We ran DFT (r2SCAN) on CaN4Sr3Zn2 (Amm2) (remark: doubtful: it includes the strain energy of another functional's geometry) and found that its E_form is -0.76 eV per atom.

When TlSbPBr (R3m) is calculated with DFT-PBEsol, the a-axis lattice constant is 3.972 angstrom, the lattice constant c is 24.10 angstrom, the mass per unit volume is 6.610 g/cm3, the average nearest-neighbor distance is 2.876 angstrom and the separation of the closest pair of atoms is 2.662 angstrom.

As measured, AlP (cubic, F-43m) has a density of 2.4 g/cm³ (300 K). We ran DFT-PBEsol on wurtzite aluminium phosphide (P63mc) and found that its a-axis lattice constant is 3.865 angstrom, its lattice constant c is 6.346 angstrom, its mass per unit volume is 2.344 g/cm3, its average nearest-neighbor distance is 2.369 angstrom and its separation of the closest pair of atoms is 2.369 angstrom.

We ran DFT (r2SCAN) on the (11-20) surface of alpha-GeTe (R3m) (12.5 Å film) (remark: doubtful: it includes the strain energy of another functional's geometry) and found that its surface formation energy is 0.21 J/m2.

We ran WC on Ca(Fe) in FeO6Pb2Ta (Fm-3m) (1 in 4) and found that its theoretical E_gap (HOMO-LUMO) is 0.000 eV.

When Si(Zn) (q = 0) (site 2 of 2) in zinc metasilicate (Cm) (30-atom cell, from the pure elements) is calculated with DFT (r2SCAN) (remark: doubtful: it includes the strain energy of another functional's geometry), the formation energy E_f is -0.95 eV.

We ran MACE-MPA-0 (machine-learned potential) on a (001) slab of lanthanum yttriate (C2/m) (11.4 Å film) and found that its surface formation energy is 0.68 J/m2.

When CdSnSb2 (R3m) is calculated with DFT (r2SCAN), the N(E) within ~0.4 eV of EF is 0.195 states/eV per atom.

When a two-dimensional crystal of GeSb2Se2Te2 (R3m) (1 layer) is calculated with r²SCAN+rVV10 (remark: doubtful), the IP is 6.09 eV.

We ran optB86b-vdW on Pt(Pd) in fcc palladium (1 in 27) (remark: doubtful: it includes the strain energy of another functional's geometry) and found that its ΔE_sub is -0.12 eV.

When Al(Si) (site 1 of 5) in C6Si5Sn (P3m1) (1 in 15) is calculated with DFT-PBE, the a-axis lattice constant is 3.180 angstrom, the lattice constant c is 15.77 angstrom, the mean dopant-site bond length (CN = 4) is 2.012 angstrom and the relative change in mean atomic volume is 0.797 %.

We ran DFT-PBE on V(In) (q = 0) (site 2 of 4) in GaIn4P5 (Cm) (30-atom cell, from the pure elements) (remark: doubtful) and found that its formation energy E_f is 3.99 eV.

When a two-dimensional crystal of S3Se5Sn4 (Pm) (1 layer) is calculated with rev-vdW-DF2 (remark: doubtful), the IP is 6.20 eV.

We ran PET-OMat-S (machine-learned potential) on N2VW (Imm2) (remark: without LO-TO splitting) and found that its highest optical phonon frequency at Γ is 655 cm⁻¹.

When a neutral H interstitial in bixbyite In2O3 (Ia-3) (40-atom cell, In-rich) is calculated with DFT-PBE (remark: doubtful: it includes the strain energy of another functional's geometry), the formation energy E_f is 0.48 eV.

We ran DFT-PBE on cadmium metaarsenate (P-31m) (remark: doubtful: it includes the strain energy of another functional's geometry) and found that its E_form is -1.05 eV per atom.

When V(Zn) (q = 0) in zinc chromite (I41/amd) (28-atom cell, from the pure elements) is calculated with DFT (r2SCAN) (remark: doubtful), the formation energy E_f is 4.37 eV.

When a (100) slab of cobalt monophosphide (Pnma) (7.5 Å film) is calculated with vdW-DF2, the N(E) within ~0.2 eV of EF is 0.797 states/eV per atom.

We ran hybrid DFT (HSE06) on a (100) slab of hafnium titanate (P21) (4.9 Å film) and found that its theoretical lowest direct band-gap energy E_dir is 4.295 eV.

As measured, WSi2 (P6422) has a = 4.614, c = 6.414 Å (hexagonal) and a density of 10.12 g/cm³ (CrSi2 type (C40), X-ray density). When hexagonal WSi2 (P6422) is calculated with DFT-PBE, the a-axis lattice constant is 4.618 angstrom, the lattice constant c is 6.651 angstrom, the mass per unit volume is 9.732 g/cm3, the average nearest-neighbor distance is 2.581 angstrom and the separation of the closest pair of atoms is 2.575 angstrom.

We ran DFT-PBE on a neutral Si-on-Ge antisite (6-fold site) in Ge4SnSiN8 (R3m) (28-atom cell) and found that its theoretical largest energy gap near the Fermi level is 1.349 eV and its theoretical E_gap (HOMO-LUMO) is 1.349 eV.

We ran DFT-PBEsol on HfSi6Ta2 (C222) and found that its atomic volume is 14.8 Å^3/atom.

When the (010) surface of W3Ge2Si4 (C2/m) (4.6 Å film) is calculated with PW91, the theoretical E_gap is 0.00 eV.

When yttrium monochloride (R-3m) is calculated with PET-OMat-S (machine-learned potential) (remark: doubtful: it includes the strain energy of another functional's geometry), the E_form is -1.63 eV per atom.

When Al(Sb) (q = 0) (site 2 of 2) in Al2AsGa2PSb2 (Pm) (32-atom cell, from the pure elements) is calculated with DFT-PBE, the formation energy E_f is 1.67 eV.

Experimentally, S (Fddd) has a volume of 25.76 Å³/atom (298 K, diffraction). When sulphur (P3221) is calculated with PET-OMat-S+D3(BJ) (machine-learned potential), the atomic volume is 23.0 Å^3/atom.

We ran LDA+U on a two-dimensional crystal of chromium sulfur bromide (Pmmn) (2 layers) and found that its magnetic moment is 1.00 μ_B/atom.

When Ga substituting for Ge in GeSi9 (R3m) (1 in 4) is calculated with AM05 (remark: doubtful: it includes the strain energy of another functional's geometry), the ΔE_sub is 0.53 eV.

We ran DFT-PBE on Ga2NP (R3m) (remark: doubtful) and found that its N(E) within ~0.4 eV of EF is 0.065 states/eV per atom.

When the (11-20) surface of SrMn2As2 (P-3m1) (7.9 Å film) is calculated with DFT-PBE (remark: not the ground state), the E_vac − EF is 3.39 eV.

When C(B) (site 2 of 3) in molybdenum diboride (P63/mmc) (12.5% C) is calculated with DFT (r2SCAN), the a-axis lattice constant is 2.949 angstrom, the lattice constant c is 14.42 angstrom, the mean dopant-site bond length (CN = 3) is 1.702 angstrom and the relative change in mean atomic volume is -0.810 %.

When a two-dimensional crystal of C2FeN2Te2 (C2/m) (2 layers) is calculated with rev-vdW-DF2 (remark: doubtful), the mh* (harmonic average over directions) is 1.743 m0.